## NaMgH3 in P63/mmc
r2SCAN+rVV10 results
bulk modulus: 32 GPa

## CuAu-ordered AgInSe2 in P-4m2
r2SCAN+rVV10 results
bulk modulus: 54 GPa
expt.: AgInSe2 (chalcopyrite, I-42d): bulk modulus 42 GPa

## Mg4Ir7As6 in Im-3m
r2SCAN results
bulk modulus: 174 GPa

## spinel CdCr2O4 in Fd-3m
r2SCAN results
bulk modulus: 186 GPa

## AcTaO4 in I41/a
r2SCAN results
bulk modulus: 111 GPa

## K2Ta3S6 in P63/mcm
r2SCAN results
bulk modulus: 67 GPa

## Al2TeSe2 in I41md
r2SCAN+rVV10 results
bulk modulus: 28 GPa

## Ti6Ga2O in Fm-3m
r2SCAN results
bulk modulus: 146 GPa

## CuTaO3 in C2/m
r2SCAN+U+rVV10 results
bulk modulus: 68 GPa

## NiGe(OH)6 in R-3
r2SCAN+U results
bulk modulus: 97 GPa

## Ti16Os16Ir16Ga15Ge in Fmm2
r2SCAN results
bulk modulus: 260 GPa

## NaIr3GaAl2 in P4/nmm
r2SCAN+rVV10 results
bulk modulus: 89 GPa

## ZrO2 in P21/m
r2SCAN results
bulk modulus: 97 GPa
expt.: ZrO2 (phase not stated): bulk modulus 212 GPa

## CaSiO3 in C2/c
r2SCAN results
bulk modulus: 80 GPa
expt.: bulk modulus 86 GPa (single crystal, single-crystal X-ray diffraction in a diamond-anvil cell to 9.94 GPa)

## Nb2Sb3S4 in P-1
r2SCAN+D4 results
bulk modulus: 36 GPa

## Tc6CoIr3 in P21/m
r2SCAN results
bulk modulus: 329 GPa

## Y3Th2Sn3 in P63/mcm
r2SCAN results
bulk modulus: 69 GPa

## Al2(NH)(NH2)N in P21
r2SCAN results
bulk modulus: 49 GPa

## PbSnGe2Se4 in Pm
r2SCAN results
bulk modulus: 23 GPa

## YFeGe2 in P21/m
r2SCAN results
bulk modulus: 93 GPa

## Mg2Zn7Sn2TeO16 in C2221
r2SCAN results
bulk modulus: 157 GPa

## Co4Ni15OsPt20 in I4/m
PBEsol results
bulk modulus: 257 GPa

## Tc3NiPd2 in P21/m
r2SCAN results
bulk modulus: 250 GPa

## Ba3Tb2O4(O2)2 in Cmce
r2SCAN results
bulk modulus: 89 GPa

## LaTa2O6 in C2/m
r2SCAN+rVV10 results
bulk modulus: 140 GPa

## ordered CoGa0.75Al0.25 in I4/mmm
r2SCAN results
bulk modulus: 185 GPa

## CsLa7Ge3Te5 in P21/m
r2SCAN results
bulk modulus: 45 GPa

## Al9O in P3m1
r2SCAN+rVV10 results
bulk modulus: 100 GPa

## K4Mo14N21 in R3
r2SCAN results
bulk modulus: 134 GPa

## AgRh2Se4 in C2/m
r2SCAN+rVV10 results
bulk modulus: 108 GPa

## γ-Ni2SiO4
r2SCAN+U results
bulk modulus: 224 GPa
expt.: bulk modulus 227 GPa (spinel, single crystal, static compression XRD)

## Ba2TiO4 in Fmm2
r2SCAN results
bulk modulus: 95 GPa